Simulation summary

## fluorite-type cobalt disilicide (space group Fm$\bar{3}$m, no. 225)
DFT (PBEsol) results
cell volume per atom: 12.6 Å^3/atom
experiment: volume 12.87 Å³/atom (diffraction)

## rhombohedral InGaO$_3$ (space group R32, no. 155)
DFT (PBEsol) results
cell volume per atom: 11.4 Å^3/atom
experiment: InGaO3 (P63/mmc): volume 11.42 Å³/atom (diffraction)

## trigonal PtInAl$_2$ (space group P$\bar{3}$m1, no. 164)
DFT (PBEsol) results
cell volume per atom: 20.0 Å^3/atom

## alpha-cristobalite silica
DFT (PBE) results
cell volume per atom: 15.4 Å^3/atom
experiment: volume 14.27 Å³/atom (296 K, diffraction)

## ilmenite TiFeO$_3$ (space group R$\bar{3}$, no. 148)
PET-OMat-S (machine-learned potential) results
cell volume per atom: 10.9 Å^3/atom
experiment: volume 10.53 Å³/atom (diffraction)

## wurtzite aluminum phosphide
SevenNet-l3i5 (machine-learned potential) results
cell volume per atom: 20.9 Å^3/atom

## tetragonal Ba$_2$ZrSnO$_6$ (space group P4/mmm, no. 123), under biaxial strain of -0.5% in the (001) plane
rigid-ion Morse (force field) results
cell volume per atom: 14.3 Å^3/atom

## monoclinic Si$_5$GeN$_8$ (space group Pm, no. 6)
PET-MAD-S 1.6 (machine-learned potential) results
cell volume per atom: 10.7 Å^3/atom